DFT results

* LaRhSi [P213], (001) surface, 6.3 Å film: r²SCAN workfunction 3.31 eV
* Ca$_2$PbSnO$_6$ [P2$_1$/c], (010)-oriented surface, 11.6 Å thick film: HSE06 electron affinity χ 4.82 eV
* AgAl$_6$ [I4/mmm], neutral V$_{Al}$ (site 3 of 3), 35-site supercell: PBEsol density of states within about 0.4 eV of the Fermi energy 0.344 states/eV per atom
* CsNaPH [P3m1], Mg substituting for Na, 1 in 9: PBEsol+D3(BJ) (remark: doubtful: it includes the strain energy of another functional's geometry) energy of substitution 0.75 eV
* BaCuGa3 [I4mm]: PET-OMat-S (machine-learned potential) ΔH$_f$ -0.35 eV per atom
* La$_3$Au$_3$Sb$_4$ [I$\bar{4}$3d], Bi$_{Sb}$, 1 out of 16: DD-r2SCANH calculated largest energy gap near the Fermi level 0.955 eV, calculated electronic gap between occupied and empty levels 0.955 eV [observed: undoped La3Au3Sb4 (I-43d): band gap 0.15 eV (polycrystal, optical reflectivity)]
* BaMg$_2$FeH$_8$ [P$\bar{3}$m1], (10$\bar{1}$0)-oriented surface, 3.9 Å thick film: MS2 calculated minimum direct energy gap 2.449 eV
* Ca$_2$SnO$_4$ [Pbam]: optB86b-vdW+U calculated largest energy gap near the Fermi level 2.928 eV, calculated electronic gap between occupied and empty levels 2.928 eV [observed: band gap 5.05 eV]